First-principles data

Within AM05, monoclinic NiV4 (space group No. 12) is found to have a near-Fermi-level density of states (DOS, window half-width ≈ 0.2 eV) of 1.129 states/eV per atom.
Within LAK, CuAl2-type iron digermanide (under 3 GPa) is found to have a near-Fermi-level density of states (DOS, window half-width ≈ 0.2 eV) of 0.361 states/eV per atom, a spin polarisation near the Fermi level of -6.69 % and a maximum site-projected spin moment of 2.113 μB. In experiments on FeGe2 (I4/mcm) at ambient pressure, the ordered moment is 1.2 μB (for Fe).
Within r2SCAN, cubic InNi4Sc (space group No. 216) is found to have a density of 8.208 g/cc, an average nearest-neighbor distance ⟨d_NN⟩ of 2.550 Å, a cell length a of 6.835 Å and a mean bond length between the In site and its 16 nearest neighbours of 2.864 Å. As measured, InNi4Sc (F-43m) has a = 6.872 Å (MgCu4Sn type).
Within LDA, MgZn3Te4 (space group P-43m) (-1.5% biaxial strain in the (110) plane) is found to have a strain energy per atom of 3.232 meV per atom and an avg. in-plane stress (+ = tension) of -1.183 GPa.
Within optPBE-vdW, magnesium oxide (+2% uniaxial strain parallel to [001]) is found to have a theoretical lowest direct bandgap of 4.594 eV. When unstrained MgO (magnesia, Fm-3m) is measured, the band gap is 7.8 eV.
monoclinic Al6ZnCa2 (space group No. 12) was studied in PBEsol (remark: without LO-TO splitting), where its highest optical phonon frequency at Γ equals 346 cm-1.
Ba2Ag5BiSe2S4 (space group C2/m) was studied in r2SCAN, where its E_form equals -0.88 eV atom⁻¹.
Within PET-OMAD-S (machine-learned potential), rhombohedral MgSr4Te5 (space group No. 166) is found to have a second-order elastic constant C44 of 27.85 GPa, a Voigt-Reuss-Hill Poisson ratio ν_VRH of 0.262, a polycrystalline longitudinal sound velocity of 3.591 km/s, a shear sound speed (polycrystalline) of 2.039 km/s and a θ_D from the mean sound velocity of 208.9 K.
Within vdW-DF3-opt1, rhombohedral InBPSb (space group No. 160) (-0.5% uniaxial strain parallel to [0001]) is found to have a cell volume per atom of 21.8 Å³/atom.
Within PBEsol, Cd3Zn4Se7 (space group R3m) (+2% biaxial strain in the (0001) plane, other dimensions held) (remark: without LO-TO splitting) is found to have a highest optical phonon frequency at Γ of 227 cm-1.
Cd2InPN4 (space group Pmn21) was studied in PBEsol, where its E_form equals -0.15 eV atom⁻¹.
Within PBEsol, orthorhombic Au4Sr4As3P (space group No. 44) (under biaxial strain of -0.5% in the (001) plane) is found to have a strain energy per atom of 0.290 meV per atom and an avg. in-plane stress (+ = tension) of -0.376 GPa.
Within PBE0, GeN3Cl (space group P21/m) (on the lattice of PbN3Cl) is found to have a theoretical lowest direct bandgap of 4.340 eV.
trigonal Mg3Pb3Se5Te (space group No. 156) was studied in PBEsol, where its hole effective mass (harmonic mean over directions) equals 1.148 m₀.
Within HSE06, trigonal AlGa3PAs3 (space group No. 156) (under biaxial strain of -2% in the (0001) plane) (remark: without LO-TO splitting) is found to have a highest optical phonon frequency at Γ of 395 cm-1.
Within HSE06, rhombohedral MgZn3Sc4 (space group No. 166) (in the Sc4Zn3Al lattice) is found to have a near-Fermi-level density of states (DOS, window half-width ≈ 0.2 eV) of 0.523 states/eV per atom.